First-principles data

formula & symmetry & system & method & result & observed \\
\hline
Zn3As2 & P42/nmc & on the r2SCAN structure & LC-ωPBE & calculated bandgap 4.6 eV & Zn3As2 (α): band gap 0.93 eV (298 K) \\
rock-salt CsF & Fm-3m & - & HSE06 & atomic volume 28 Å³/atom & volume 27.11 Å³/atom (diffraction) \\
monoclinic sodium cadmium tin sulfide (Na$_2$CdSnS$_4$) & C2 & - & r2SCAN+D4 & E$_f$ -1.0 eV per atom & - \\
orthorhombic barium bismuth indium sulfide (Ba$_2$BiInS$_5$) & Cmc2$_1$ & - & r2SCAN & atomic volume 28 Å³/atom & volume 27.36 Å³/atom (293 K, diffraction) \\
perovskite BaZrS3 & Pnma & - & vdW-DF-cx & calculated E$_g$ (direct) 0.98 eV & band gap 1.88 eV (powder, diffuse reflectance) \\
Ba2SmInTe5 & Cmc21 & - & revPBE+D3 & E$_f$ -1.3 eV per atom & - \\
B2 caesium auride & - & - & r2SCANh & a 4.289 Å & a = 4.262 Å (CsCl type) \\
pyrite-type manganese disulphide & - & - & r2SCAN+D4 & calculated bandgap 1.0 eV & band gap 2.0 eV (approximate value quoted from Zhou et al.) \\